Calculated properties

Li3In (space group Fm-3m) by SCAN => volume 18.1 Å³/atom
orthorhombic HfTi3Si4 (space group Pmmm, #47) by PET-OMat-S (machine-learned potential) => volume 15.4 Å³/atom
orthorhombic Cs2Cu2Br3Cl3 (space group Fmm2, #42) by PBE+D3(BJ) => volume 28.4 Å³/atom
tetragonal HfSnS4 (space group P-4m2, #115) by PET-MAD-S 1.6 (machine-learned potential) => volume 21.8 Å³/atom
fcc Hf by LAK => volume 23.6 Å³/atom; vs measured: Hf (P63/mmc): volume = 22.35 Å³/atom (diffraction)
orthorhombic Ca2OF2 (space group Cmmm, #65), P = 4.5 GPa by PBEsol => volume 13.3 Å³/atom
orthorhombic Mn2NiZnAl4 (space group Pmmm, #47), ε_biax = -1.5% in the (001) plane by SevenNet-0 (machine-learned potential) => volume 13.4 Å³/atom
orthorhombic Na2Bi2S3Se (space group Imm2, #44), uniaxial strain ∥ [001]: +0.8% by LDA => volume 23.3 Å³/atom
γ-VH2 (space group Fm-3m) by MACE-MPA-0 (machine-learned potential) => volume 6.2 Å³/atom; vs measured: volume = 6.49 Å³/atom (diffraction)
trigonal TiSi3O8 (space group P3m1, #156) by r2SCAN+rVV10 => volume 18.5 Å³/atom
rhombohedral In2Ga2P3As (space group R3m, #160), uniaxial strain ∥ [0001]: +1% by PET-OMat-S (machine-learned potential) => volume 24.5 Å³/atom
hcp Au (space group P63/mmc) by PBE => volume 18.0 Å³/atom; vs measured: volume = 17.77 Å³/atom (diffraction)
hexagonal CoGe (space group P6_3/mmc, #194) by SevenNet-l3i5 (machine-learned potential) => volume 16.5 Å³/atom
orthorhombic InGaAlSb3 (space group Imm2, #44) by PBEsol => volume 30.8 Å³/atom
NbAl2 (space group Fm-3m) by PBEsol => volume 20.0 Å³/atom
Cs2AgBiCl6 double perovskite (space group Fm-3m, #225), ε_biax = -3.6% in the (111) plane by r2SCAN => volume 30.6 Å³/atom; vs measured: unstrained Cs2AgBiCl6 (Fm-3m): volume = 31.43 Å³/atom (293 K, diffraction)
fluorite-type SnO2 by MACE-MPA-0 (machine-learned potential) => volume 11.0 Å³/atom; vs measured: SnO2 (P42/mnm): volume = 11.92 Å³/atom (diffraction)
rock-salt TiC (space group Fm-3m, #225) by PBE => volume 10.2 Å³/atom; vs measured: volume = 10.13 Å³/atom (diffraction)
hexagonal Hf2Ru2AsP (space group P-6, #174), ε_biax = +2% in the (0001) plane by SevenNet-0 (machine-learned potential) => volume 16.0 Å³/atom
rhombohedral ScFe3O6 (space group R3, #146) by CHGNet 0.3.0 (machine-learned potential) => volume 11.0 Å³/atom
orthorhombic In3AsSb2 (space group Imm2, #44), ε_biax = +2.25% in the (001) plane by r2SCAN+D3(BJ)-ATM => volume 33.1 Å³/atom
tetragonal K2CuBiF6 (space group P4/mmm, #123) by PET-MAD-S 1.6 (machine-learned potential) => volume 17.9 Å³/atom
orthorhombic TiGeO4 (space group Cmmm, #65) by MACE-MPA-0 (machine-learned potential) => volume 10.2 Å³/atom
rock-salt VN (space group Fm-3m, #225) by LDA => volume 8.3 Å³/atom; vs measured: volume = 8.82 Å³/atom (293 K, diffraction)
monoclinic ZrHfO4 (space group P2_1, #4) by r2SCAN => volume 11.6 Å³/atom
trigonal Nb5ZrN6 (space group P-3m1, #164) by PBE => volume 11.0 Å³/atom
monoclinic VTiNbO6 (space group Cm, #8), ε_biax = -1.5% in the (001) plane by MACE-MPA-0 (machine-learned potential) => volume 12.1 Å³/atom
tetragonal CuO (space group P4_2/mmc, #131) by AM05+U => volume 10.4 Å³/atom; vs measured: CuO (C2/c): volume = 10.11 Å³/atom (diffraction)
monoclinic Ga5AlAs6 (space group Cm, #8), ε_biax = +1% in the (001) plane by CHGNet 0.3.0 (machine-learned potential) => volume 23.9 Å³/atom
orthorhombic W2SSe3 (space group Pmn2_1, #31), ε_biax = -1.5% in the (001) plane by MACE-MPA-0+D3(BJ) (machine-learned potential) => volume 19.6 Å³/atom
Ti3AlC (space group Pm-3m) by PBEsol => volume 14.2 Å³/atom
hexagonal WMoN2 (space group P-6m2, #187), ε_biax = +1% in the (0001) plane by BLYP => volume 10.9 Å³/atom